Calculated properties

Within PBEsol, CFe2ScV (P4/mmm) is found to have a formation energy of -0.2 eV per atom.

C14H14N4O6 (P-1) (at 1 GPa) was studied in HSE06+D3, where its computed smallest direct gap equals 3.595 eV.

Fe2S2SeTe (Pm) (biaxial ε_∥ = +1%, (100) plane) was studied in MS2 (remark: doubtful: so small a gap may close between the k-points), where its computed band gap equals 0.1 eV.

Within MACE-MPA-0 (machine-learned potential), Mn2Nb5Ta5 (Pmm2) (Pmm2 site ordering, fraction of unlike pairs = 34%) is found to have a formation energy of 0.0 eV per atom.

Within HSE06, TaVSi2As2 (P4mm) (+1.2% biaxial strain in the (110) plane) is found to have a computed band gap of 0.0 eV.

Co2IrNi3Ga2 (P-4m2) (+1.5% biaxial strain in the (001) plane) was studied in PBEsol+SOC, where its density of states within about 0.2 eV of the Fermi level equals 1.017 states/eV per atom, its largest spin moment on one atom equals 1.495 μB and its largest orbital moment on one atom, in size equals 0.099 μB.

Fe4GaTi3 (P4/mmm) (biaxial ε_∥ = +1.5%, (001) plane) was studied in TM, where its energy relative to the unstrained cell equals 6.750 meV/atom and its mean in-plane stress, positive in tension equals 6.318 GPa.

Within HSE06, BiTh (R-3m) is found to have a computed band gap of 0.0 eV.

Within PET-OMat-S (machine-learned potential), Ga2O6Rh (Pnnm) is found to have a volume of 11 Å³ per atom.

Al3GaInSb5 (Cm) (biaxial ε_∥ = -0.8%, (001) plane) was studied in r²SCANh, where its computed smallest direct gap equals 1.548 eV.

Within r2SCAN, Nb2O5 (Pmma) (+2% biaxial strain in the (001) plane, other dimensions held) is found to have a computed smallest direct gap of 2.327 eV. Experimentally, unstrained Nb2O5 (orthorhombic, Pbam) has a band gap of 3.5 eV.

Within BLYP, Ba4BiO6 (R-3c) (remark: doubtful: it includes the strain energy of another functional's geometry) is found to have a formation energy of -2.4 eV per atom.

Within GW (G₀W₀@r²SCAN), HgI (I4/mmm) (-3% biaxial strain parallel to (001), zero out-of-plane strain) is found to have a computed band gap of 2.6 eV. Experimentally, HgI (I4/mmm) has a band gap of 2.37 eV (at 300 K, by optical absorption, on a single crystal).

CCrFe2Sn (P4/mmm) was studied in PET-OMat-S (machine-learned potential), where its formation energy equals 0.0 eV per atom.

Within LDA, SrAsP2 (P-1) (on the lattice of BaAsP2) is found to have a computed band gap of 0.5 eV.

Within LDA, AlAuHf2 (I4/mmm) is found to have a formation energy of -0.5 eV per atom.

Within PET-OMat-S (machine-learned potential), Au2GaPdZr8 (P422) is found to have a bulk modulus of 113 GPa.

Within MACE-MPA-0 (machine-learned potential), B1 PuSb is found to have a longitudinal speed of sound in a polycrystal of 2.857 km/s, a transverse speed of sound in a polycrystal of 1.572 km/s and an elastic Debye temperature of 166.0 K.

Ge2NZr6 (P-31m) (+2% biaxial strain parallel to (11-20), zero out-of-plane strain) was studied in MS-B86bl, where its density of states within about 0.2 eV of the Fermi level equals 0.857 states/eV per atom.

Within LDA, Ru3Ta8Zn (P4/mmm) (at a pressure of 4 GPa) is found to have a density of states within about 0.4 eV of the Fermi level of 0.743 states/eV per atom.

C26H26S2 (P-1) was studied in DD-r²SCANH, where its computed smallest direct gap equals 4.173 eV.

NRu2 (I4_1/amd) was studied in MACE-MPA-0 (machine-learned potential), where its volume equals 11 Å³ per atom.

Within MS1, F6K2LaNa (P4/mbm) is found to have a volume of 19 Å³ per atom.

Within LDA, AlInTe3 (R3m) is found to have an electron effective mass of 0.25 electron masses.